Simulation summary

PET-OMat-S (machine-learned potential) gives ordered Sn0.2Ge0.8S0.2Se0.8 (C2/m) a volume of 23.3 Å³/atom. PBE+U predicts that CrTiBa2O6 (P3m1) has a volume of 13.3 Å³/atom. r²SCAN gives Nb2CN (C2/m) (uniaxial [100] strain of +3%) a volume of 11.3 Å³/atom. GGA-PBEsol predicts that PbSn4S5 (I4/mmm) (+1.5% biaxial strain in the (001) plane) has a volume of 24.8 Å³/atom. SevenNet-0 (machine-learned potential) predicts that ordered ScIn0.5Ga0.5Se3 (R3) ((0001) in-plane biaxial strain of +1%) has a volume of 24.9 Å³/atom. r²SCAN predicts that Pt4GeSi3 (Cmc21) has a volume of 15.4 Å³/atom. GGA-PBE gives Zr2Nb3CN4 (Immm) (-1% biaxial strain in the (001) plane) a volume of 11.3 Å³/atom. GFN1-xTB (tight binding) gives Ge2Sn3Si3 (R3m) (at 2 GPa) a volume of 25.7 Å³/atom. GGA-PBE predicts that Hg3Pd7HfCa (Pm) has a volume of 19.6 Å³/atom. GGA-PBEsol predicts that SnHfO4 (Cmmm) has a volume of 12.3 Å³/atom. GGA-PBEsol predicts that AlInMgO4 (R3m) (under 1.5 GPa pressure) has a volume of 11.1 Å³/atom. PET-OMAD-S (machine-learned potential) gives Al3Ag (P4/mmm) ((001) in-plane biaxial strain of -1%) a volume of 15.9 Å³/atom. CHGNet 0.3.0 (machine-learned potential) predicts that WZr4C5 (R-3m) (uniaxial [0001] strain of -1.2%) has a volume of 12.5 Å³/atom. GGA-PBEsol predicts that HgPbCs2Br6 (P4/mmm) has a volume of 37.3 Å³/atom. PET-OMat-S (machine-learned potential) predicts that Zr2HfGeO8 (P-4m2) (under 2.5 GPa pressure) has a volume of 11.1 Å³/atom. r²SCAN predicts that Hf2MgO5 (Cmcm) (uniaxial [010] strain of -0.8%) has a volume of 13.0 Å³/atom. GGA-PBEsol predicts that TaNb2N3 (P-6m2) (+2% uniaxial strain along [11-20]) has a volume of 10.8 Å³/atom. GGA-PBE gives Co2RuPtSi8 (Pmm2) a volume of 14.2 Å³/atom. SevenNet-0 (machine-learned potential) gives ordered Y3Sc0.5In0.5N4 (C2/m) (uniaxial [100] strain of +3%) a volume of 14.4 Å³/atom. r2SCAN+D3(BJ) predicts that ordered MoSe1.5Te0.5 (Imm2) has a volume of 21.7 Å³/atom. r²SCAN gives HfZrO4 (Pc) (-0.5% biaxial strain in the (001) plane) a volume of 11.1 Å³/atom. LDA predicts that ordered Na0.5Li0.5AuSe (P4mm) has a volume of 19.0 Å³/atom. PET-OMAD-S+D3(BJ) (machine-learned potential) gives BiI3 (P-31m) a volume of 37.8 Å³/atom. Measurements on BiI3 (R-3) find a volume of 42.23 Å³/atom (diffraction). AM05 gives NiZr3Si4 (Pm) a volume of 16.1 Å³/atom.